{"compound": "orthorhombic cesium tetraiodozincate", "space_group": "Pnma", "method": "r2SCAN+rVV10", "volume [Å³ per atom]": 45}
{"compound": "orthorhombic Mn₃Ru₄Al", "space_group": "Pmmm", "method": "DFT-r2SCAN", "volume [Å³ per atom]": 13}
{"compound": "tetragonal CaCuMg₁₄O₁₆", "space_group": "P4/mmm", "method": "DFT-r2SCAN", "volume [Å³ per atom]": 10}
{"compound": "GaSn4Sb5", "space_group": "R3m", "method": "r2SCAN+rVV10", "volume [Å³ per atom]": 38}
{"compound": "monoclinic Rb₂CeNd₂Se₆", "space_group": "C2/m", "method": "r2SCAN+rVV10", "volume [Å³ per atom]": 34}
{"compound": "cubic CmS", "space_group": "Fm3̄m", "method": "DFT-r2SCAN", "volume [Å³ per atom]": 22}
{"compound": "ZrTi2Al", "space_group": "P4/mmm", "method": "DFT-r2SCAN", "volume [Å³ per atom]": 18}
{"compound": "orthorhombic NiRu₂Pt", "space_group": "Pmm2", "method": "DFT-r2SCAN", "volume [Å³ per atom]": 13}
{"compound": "monoclinic C₁₀H₁₀Cl₂Cr₂N₂O₆", "space_group": "P2₁/c", "method": "r2SCAN+rVV10", "volume [Å³ per atom]": 11}
{"compound": "orthorhombic NaNpBr₄", "space_group": "Imma", "method": "r2SCAN+U", "volume [Å³ per atom]": 37}
{"compound": "RbTiTe2", "space_group": "C2/c", "method": "r2SCAN+rVV10", "volume [Å³ per atom]": 38}
{"compound": "orthorhombic Ba₂Sm₂Fe₄O₁₁", "space_group": "Cmmm", "experiment": "Ba2Sm2Fe4O11 (Pmna): volume 12.64 Å³/atom (diffraction)", "method": "r2SCAN+U", "volume [Å³ per atom]": 13}
{"compound": "rhombohedral LiBa₄Np₃O₁₂", "space_group": "R3̄", "method": "r2SCAN+U", "volume [Å³ per atom]": 16}
{"compound": "tetragonal Cs₂AuICl₆", "space_group": "I4/mmm", "method": "r2SCAN+rVV10", "volume [Å³ per atom]": 32}
{"compound": "tetragonal Tl₂PtBrCl₅", "space_group": "I4mm", "method": "r2SCAN+rVV10", "volume [Å³ per atom]": 26}
{"compound": "monoclinic KInTi₂O₆", "space_group": "C2/c", "method": "DFT-r2SCAN", "volume [Å³ per atom]": 14}